Simulation summary

formula & case & functional & calculated VBM–CBM gap [eV] & experiment \\
\hline
GeSb2Se2Te2 & sheet, +1.5% uniaxial strain along a shortest lattice vector & GGA-PBEsol & 0.54 & - \\
PbFCl-type BaFBr & uniaxial strain ∥ [110]: +2.4% & TPSS & 5.01 & unstrained BaFBr (P4/nmm): optical gap 7.6 eV (excitation spectrum threshold) \\